Calculated properties

According to DFT (r2SCAN), rock-salt ScN (space group Fm-3m) has an a-axis lattice constant of 4.508 Å. Experiment gives it a = 4.496 Å (face-centred cubic). According to HSE06+D3, orthorhombic LaGaO3 (space group Pnma) has a total (electronic + ionic) dielectric constant of 23.9. Experiment gives it a static permittivity of 26 (orthorhombic perovskite). According to DFT (PBE), phenakite (Be2SiO4) has a mean atomic volume of 9.0 A^3/atom. In the lab, it shows a volume of 8.82 Å³/atom (diffraction). At the BLYP level, GdPd3 (space group Pm-3m) shows a formation energy per atom of -0.90 eV per atom. As measured, it has a formation enthalpy of -319 kJ/mol (powder, direct synthesis calorimetry). At the vdW-DF2 level, rhombohedral Bi shows an a-axis lattice constant of 4.711 Å and a unit cell dimension c of 13.163 Å. As measured, Bi (R-3m) has a = 4.546, c = 11.862 Å (rhombohedral layered (hexagonal setting), single crystal, 300 K, X-ray diffraction). According to HSEsol, Tb4GaSbS9 (space group Aea2) has a mean atomic volume of 21.3 A^3/atom. In the lab, it shows a volume of 21.94 Å³/atom (293 K, diffraction). According to DFT (r2SCAN), V (space group Im-3m) has a longitudinal sound speed of 6.00 km s⁻¹, a shear sound velocity of 2.09 km s⁻¹ and a Debye temperature TD of 287 K. In experiments on it, the longitudinal speed of sound is 6 km/s (polycrystal, 293 K), the transverse speed of sound is 2.756 km/s (bcc, polycrystal, powder-sintered, textured) and the Debye temperature is 390 K. According to RPBE, BaGd2ZnO5 (space group Pnma) has a mean atomic volume of 15.1 A^3/atom. In the lab, it shows a volume of 14.34 Å³/atom (diffraction). According to MS2, Cd4As2I3 (space group Pa-3) has a mean atomic volume of 30.8 A^3/atom. In the lab, it shows a volume of 30.46 Å³/atom (diffraction). At the DFT (LDA) level, LuNi2B2C (space group I4/mmm) shows a longitudinal sound speed of 6.07 km s⁻¹, a shear sound velocity of 3.02 km s⁻¹ and a Debye temperature TD of 462 K. When it is measured, the Debye temperature is 360 K (calorimetric, specific heat). According to hybrid DFT (HSE06), GdNi (space group Cmcm) has an a-axis lattice constant of 3.733 Å, a unit-cell edge length b of 10.219 Å and a unit cell dimension c of 4.318 Å. As measured, it has a = 3.778, b = 10.365, c = 4.221 Å (diffraction, on the paper's own axes). At the DFT (PBE) level, Ag8GeS6 (space group Pna21) (remark: it relaxed far from the starting structure) shows a mean atomic volume of 20.9 A^3/atom. In the lab, it shows a volume of 19.99 Å³/atom (diffraction). At the r2SCAN-L level, UN (space group Fm-3m) shows an a-axis lattice constant of 4.926 Å. Experiment gives it a = 4.88 Å (face-centred cubic). According to rVV10, wurtzite CdSe has a bulk modulus B0 of 46 GPa. In the lab, it shows a bulk modulus of 55 GPa. At the r2SCANh level, NaCeP2Se6 (space group P21/c) shows a mean atomic volume of 26.2 A^3/atom. In the lab, it shows a volume of 25.52 Å³/atom (293 K, diffraction). At the B3LYP level, α-Na2B4O7 shows a mean atomic volume of 11.8 A^3/atom. Measurements on Na2B4O7 (P-1) find a volume of 10.13 Å³/atom (diffraction). At the HSEsol level, Lu5Sn3 (space group P63/mcm) shows an a-axis lattice constant of 8.673 Å and a unit cell dimension c of 6.325 Å. At the r2SCANh level, Ta4AlC3 MAX phase shows a formation energy per atom of -0.69 eV per atom. According to r2SCAN0, BaCu2GeS4 (space group P3121) has a calculated lowest direct bandgap of 3.53 eV. Experiment gives it a band gap of 2.47 eV (powder). At the MS2 level, FeGe(OH)6 (space group P1) (remark: in the model cell's axes, which needn't be the real crystal's) shows an elastic modulus C11 of 240 GPa, an elastic modulus C12 of 33.4 GPa, an elastic modulus C13 of 32.6 GPa, an elastic modulus C33 of 256 GPa, an elastic modulus C44 of 54.6 GPa and an elastic modulus C66 of 59.2 GPa. According to B3LYP, BaB6 (space group Pm-3m) has an isotropic modulus of rigidity of 133 GPa, a Young's modulus of a randomly oriented polycrystal of 305 GPa, an isotropic Poisson ratio ν of 0.148, an elastic modulus C11 of 380 GPa, an elastic modulus C12 of 27.2 GPa and an elastic modulus C13 of 27.2 GPa. Experiment gives it a Young's modulus of 385 GPa (CaB6 type). According to LAK, L21 Mn2VAl has a formation energy per atom of -0.34 eV per atom. According to r2SCAN+rVV10, FeCr2O4 (space group Fd-3m) has an a-axis lattice constant of 8.328 Å. Measurements on it find a = 8.36 Å (spinel). At the vdW-DF-cx level, KBiSe2 (space group R-3m) shows a formation energy per atom of -0.81 eV per atom. According to DFT (LDA), PrB6 (space group Pm-3m) has an a-axis lattice constant of 4.089 Å. In experiments on it, a = 4.13 Å (cubic, X-ray diffraction). According to DFT (LDA), Cs3Cu2I5 (space group Pnma) (remark: it relaxed far from the starting structure) has an a-axis lattice constant of 9.787 Å, a unit-cell edge length b of 11.255 Å and a unit cell dimension c of 13.736 Å. Measurements on it find a = 10.147, b = 11.675, c = 14.386 Å (diffraction, on the paper's own axes). According to rVV10, NaSmP2S6 (space group P21/c) has an a-axis lattice constant of 11.641 Å, a unit-cell edge length b of 7.342 Å, a unit cell dimension c of 11.137 Å and a lattice parameter β of 111.10 °. According to DFT (LDA), C16 Zr2Ni (space group I4/mcm) has a spin moment per Ni atom of 0.00 Bohr magnetons. At the DFT (r2SCAN) level, α-Zn3P2 (space group P42/nmc) shows a cohesive energy of 2.51 eV per atom. According to G0W0 from r2SCAN, AsSeI (space group P21/c) (on the r2SCAN+rVV10 structure) has a calculated lowest direct bandgap of 2.30 eV. At the revPBE+D3 level, sylvanite AgAuTe4 shows an a-axis lattice constant of 8.769 Å, a unit-cell edge length b of 4.285 Å, a unit cell dimension c of 10.052 Å and a lattice parameter β of 124.43 °. Experiment gives it b = 4.478 Å (X-ray structure refinement, on the paper's own axes). According to BEEF-vdW, MoPt2-type VPt2 (space group Immm) has a formation energy per atom of -0.51 eV per atom. When it is measured, the formation enthalpy is -111.6 kJ/mol, or -0.3856 eV/atom (direct synthesis calorimetry at 1473 K).